Volume: calculated and measured

### C20H14N2 (P-1)
| source | value | notes |
|---|---|---|
| r2SCAN+rVV10 | 9.79 Å³/atom | calculated |
| experiment | 10.50 Å³/atom | 173 K, diffraction |

### C8H24Cl2N4 (P21/c)
| source | value | notes |
|---|---|---|
| r²SCAN | 8.57 Å³/atom | calculated |
| GGA-PBEsol | 8.504 Å³/atom | calculated |
| r2SCAN+rVV10 | 8.52 Å³/atom | calculated |
| experiment | 8.97 Å³/atom | 100 K, diffraction |

### Rb4Au7Sn2 (R-3m)
| source | value | notes |
|---|---|---|
| r²SCAN | 30.43 Å³/atom | calculated |
| PET-OMAD-S (machine-learned potential) | 29.65 Å³/atom | calculated |
| WC | 30.13 Å³/atom | calculated |
| GGA-PBE | 31.73 Å³/atom | calculated |
| PET-OMat-S (machine-learned potential) | 31.83 Å³/atom | calculated |
| GGA-PBEsol | 29.76 Å³/atom | calculated |
| experiment | 29.88 Å³/atom | diffraction |

### RbNa2B6O10Cl (P212121)
| source | value | notes |
|---|---|---|
| r²SCAN | 12.79 Å³/atom | calculated |
| experiment | 12.81 Å³/atom | 296 K, diffraction |

### Na2Cu(OH)4 (Pna21)
| source | value | notes |
|---|---|---|
| r2SCAN+U | 8.99 Å³/atom | calculated |
| r²SCAN | 9.01 Å³/atom | calculated |
| experiment | 9.28 Å³/atom | diffraction |

### C4H12Cl4S2Sn (P21/c)
| source | value | notes |
|---|---|---|
| r2SCAN+rVV10 | 13.13 Å³/atom | calculated |
| experiment | 13.74 Å³/atom | 173 K, diffraction |

### C4H14Cl2N2O6Zn (C2/c)
| source | value | notes |
|---|---|---|
| r2SCAN+rVV10 | 9.27 Å³/atom | calculated |
| experiment | 9.82 Å³/atom | 293 K, diffraction |

### CePt3Al2 (P6/mmm)
| source | value | notes |
|---|---|---|
| GGA-PBE | 18.18 Å³/atom | calculated |
| r²SCAN | 17.91 Å³/atom | calculated |
| experiment | 17.75 Å³/atom | diffraction |